First-principles data

We ran DFT (r2SCAN) on CrTi2HfC2N2 [#8] (Cm order with 54% unlike pairs) and found that its magnetization M is 0.3 Bohr magnetons per atom.
We ran DFT (PBEsol) on CoPd5 [#187] (-0.8% biaxial strain in the (0001) plane) and found that its lattice parameter a is 2.691 Å, its lattice constant c is 13.29 Å, its mass density is 11.77 g/cm3, its average nearest-neighbor distance ⟨dNN⟩ is 2.624 Å, its shortest bond length from Co to its first coordination sphere is 2.557 Å and its longest Co bond length in the first coordination shell is 2.691 Å.
When FeNi2Au [R-3m] is calculated with EAM (force field), the G_Hill is 35.17 GPa, the VRH Young's modulus is 96.95 GPa, the elastic modulus C11 is 190.2 GPa, the elastic modulus C12 is 106.8 GPa, the elastic modulus C13 is 94.70 GPa and the elastic modulus C33 is 222.8 GPa.
When Zr2FeN [P63/mmc] is calculated with PET-OMat-S (machine-learned potential), the ΔEf is -0.8 eV atom⁻¹.
When BaAs3 [#12] (-1% uniaxial strain along [001]) is calculated with DFT (r2SCAN), the calculated band gap is 0.0 eV.
We ran DFT (PBEsol) on Pb3SiSe [#74] and found that its calculated band gap is 0.0 eV.
We ran MACE-MPA-0 (machine-learned potential) on CsPuCO5 [#194] and found that its wavenumber of the lowest-lying optical phonon at the Brillouin zone centre (negative if imaginary) is 34.76 cm-1.
We ran DFT (r2SCAN) on WAlO4 [#12] (+3% biaxial strain in the (100) plane) (remark: doubtful) and found that its hole effective mass (harmonic mean over directions) is 5.448 m_e.
When Ca2AuGe2 [#12] is calculated with DFT (PBEsol), the ΔEf is -0.7 eV atom⁻¹.
When K3MoSe4 [#217] is calculated with v2-sregTM, the calculated band gap is 0.0 eV.
When tetragonal SRO327 is calculated with DFT (r2SCAN), the volume per atom is 13 Å3/atom. Experimentally, Sr3Ru2O7 (I4/mmm) has a volume of 12.96 Å³/atom (diffraction).
When B3AlAs4 [Amm2] is calculated with DFT (PBEsol), the wavenumber of the lowest-lying optical phonon at the Brillouin zone centre (negative if imaginary) is 69.49 cm-1.